Calculated properties

With DFT-r2SCAN, we obtain for TiSb in P213 a volume of 19.6 Å³/atom. In experiments on TiSb (P63/mmc), the volume is 22.91 Å³/atom (diffraction).
Calculations on Rb2TiTeO6 in R3 with DFT-HSE06 yield a formation energy of -1.93 eV/atom.
With DFT-HSE06, we obtain for ZnInAsSe in Pca21 a calculated least direct gap of 1.29 eV and a calculated band gap with spin-orbit coupling of 1.19 eV.
Calculations on Sc12Al11SbN24 in Pm with DFT-HSE06 yield a magnetic moment of 0.00 μB/atom.
With DFT-HSE06, we obtain for LiGe3AsTe5 in R3m a calculated band gap of 0.87 eV.
Calculations on scheelite-type BaWO4 in I41/a with DFT-HSE06 yield a calculated band gap of 6.42 eV.
Calculations on La2MgMoO6 in P-1 with r²SCAN+U yield a magnetic moment of 0.00 μB/atom.
Calculations on Y4ThPd15 in P4/mmm with DFT-r2SCAN yield a bulk modulus of 140 GPa.
With DFT-r2SCAN, we obtain for Ti3PdO in Cmcm a mean surface energy of the equilibrium shape of 1.93 J/m², a share of the equilibrium shape on its main form of face of 33.4 %, a flatness of the equilibrium shape of 1, an elongation of the equilibrium shape of 1.1, a sphericity of the equilibrium shape of 0.95 and a formation energy of a 5 nm particle of -1.195 eV per atom.
Calculations on LaCu4Al in Cmmm with DFT-r2SCAN yield a volume of 16.2 Å³/atom.
Calculations on a (120)-oriented Ba3Sb2O surface in Pbam with r²SCAN+rVV10 yield a semilocal ionisation energy of 3.28 eV and a semilocal electron affinity of 2.62 eV.
Calculations on Zn18NiW17N36 in P3m1 with DFT-r2SCAN yield a bulk modulus of 274 GPa.
With the study of doping limits (r²SCAN+rVV10, against HSE06's band edges), we obtain for HoSbTe3 in R3m a n-type doping limit below the conduction-band bottom of 0.52 eV and a p-type doping limit above the valence-band top of -0.32 eV.
Calculations on Ra5Rh14B10 in Fmmm with DFT-r2SCAN yield a formation energy of -0.37 eV/atom.
Calculations on AgHg7In32Se24 in P1 with r²SCAN+rVV10 yield a formation energy of -0.40 eV/atom.
With DFT-HSE06, we obtain for Li4WO5 in P-1 a volume of 8.9 Å³/atom.